First-principles data

Within PET-OMat-S (machine-learned potential), LiNbTe2 in P63/mmc (remark: without LO-TO splitting) is found to have an ω_max(Γ) of 270 cm⁻¹.

Rb2SrCdCl6 in No. 225 was studied in PBEsol+D3(BJ) (remark: without LO-TO splitting), where its ω_max(Γ) equals 308 cm⁻¹.

CaWO3 in No. 167 was studied in PBEsol (remark: without LO-TO splitting), where its ω_max(Γ) equals 701 cm⁻¹.

BeAg2I4 in No. 121 was studied in PET-MAD-S 1.6 (machine-learned potential) (remark: without LO-TO splitting), where its ω_max(Γ) equals 403 cm⁻¹.

Within LDA, CsKRbIrH6 in F-43m (remark: without LO-TO splitting) is found to have an ω_max(Γ) of 2105 cm⁻¹.

Within r²SCAN, BeZn2Te3 in No. 156 (remark: without LO-TO splitting) is found to have an ω_max(Γ) of 461 cm⁻¹.

Within PET-OMat-S (machine-learned potential), V2Mn3Al in No. 123 (remark: without LO-TO splitting) is found to have an ω_max(Γ) of 330 cm⁻¹.

TiNbGe in No. 59 was studied in PBEsol (remark: without LO-TO splitting), where its ω_max(Γ) equals 300 cm⁻¹.

Within LDA, BaOsO3 in No. 221 (remark: without LO-TO splitting) is found to have an ω_max(Γ) of 611 cm⁻¹.

Within r²SCAN, Ti4AuAg in No. 123 (remark: without LO-TO splitting) is found to have an ω_max(Γ) of 300 cm⁻¹.

β-HgS in No. 216 (+1% isotropic strain within the (001) plane) was studied in Stillinger-Weber (force field) (remark: without LO-TO splitting), where its ω_max(Γ) equals 347 cm⁻¹. Measurements on HgS (F-43m) find a highest zone-centre phonon of 177 cm⁻¹ (film, optical spectra).

CaCdZn2Se4 in No. 25 was studied in PBEsol (remark: without LO-TO splitting), where its ω_max(Γ) equals 269 cm⁻¹.

Within HSE06+D3(BJ), SeO3 in P21/c (remark: without LO-TO splitting) is found to have an ω_max(Γ) of 1096 cm⁻¹.

RbCsI2Se6 in Pm was studied in PBEsol (remark: without LO-TO splitting), where its ω_max(Γ) equals 304 cm⁻¹.

InAlPb2 in No. 123 was studied in PBEsol (remark: without LO-TO splitting), where its ω_max(Γ) equals 183 cm⁻¹.

WNb2 in No. 2 was studied in r²SCAN (remark: without LO-TO splitting), where its ω_max(Γ) equals 236 cm⁻¹.

Within PBEsol, Mg3Pt2ZnGa3 in No. 189 (remark: without LO-TO splitting) is found to have an ω_max(Γ) of 281 cm⁻¹.

Within r2SCAN+D3(BJ), AgAuS2 in C2/m (-1% uniaxial strain along [100]) (remark: without LO-TO splitting) is found to have an ω_max(Γ) of 326 cm⁻¹.

Ba2LaZrO6 in No. 12 (P = 4 GPa) was studied in PBEsol (remark: without LO-TO splitting), where its ω_max(Γ) equals 698 cm⁻¹.

Within LDA+SOC, β-Sn (+0.5% [001] uniaxial strain) (remark: without LO-TO splitting) is found to have an ω_max(Γ) of 135 cm⁻¹. In the lab, unstrained Sn (beta-Sn, body-centred tetragonal, I41/amd) shows a highest zone-centre phonon of 125.1 cm⁻¹ (300 K, Raman scattering).

YGa2Si2 in C2/m was studied in PBEsol (remark: without LO-TO splitting), where its ω_max(Γ) equals 425 cm⁻¹.

Within HSE06, Rb2TiF4Cl2 in No. 12 (remark: without LO-TO splitting) is found to have an ω_max(Γ) of 602 cm⁻¹.

Within r²SCAN, Al2PSb in R3m (+1.5% uniaxial strain along [0001]) (remark: without LO-TO splitting) is found to have an ω_max(Γ) of 426 cm⁻¹.

Within SevenNet-0 (machine-learned potential), Gd2Ru3Pt in No. 166 (remark: without LO-TO splitting) is found to have an ω_max(Γ) of 253 cm⁻¹.

Within r²SCAN, La4Lu2O9 in No. 156 (remark: without LO-TO splitting) is found to have an ω_max(Γ) of 573 cm⁻¹.

Within r²SCAN, B3P2Bi in No. 156 (remark: without LO-TO splitting) is found to have an ω_max(Γ) of 796 cm⁻¹.

KScS2 in P-3m1 was studied in PET-MAD-S 1.6+D3(BJ) (machine-learned potential) (remark: without LO-TO splitting), where its ω_max(Γ) equals 349 cm⁻¹.

SrLi2SiTe4 in No. 121 (+1.6% isotropic strain within the (001) plane) was studied in HSE06 (remark: without LO-TO splitting), where its ω_max(Γ) equals 361 cm⁻¹.

Li2ZnCl2Br2 in No. 65 was studied in HSE06 (remark: without LO-TO splitting), where its ω_max(Γ) equals 322 cm⁻¹.

GaAl3AsSb3 in No. 156 was studied in PBEsol+D3(BJ) (remark: without LO-TO splitting), where its ω_max(Γ) equals 360 cm⁻¹.

Al7As5Sb2 in No. 160 (P = 1.5 GPa) was studied in PET-OMat-S (machine-learned potential) (remark: without LO-TO splitting), where its ω_max(Γ) equals 377 cm⁻¹.

Al5NP3As in No. 44 was studied in PET-OMAD-S (machine-learned potential) (remark: without LO-TO splitting), where its ω_max(Γ) equals 514 cm⁻¹.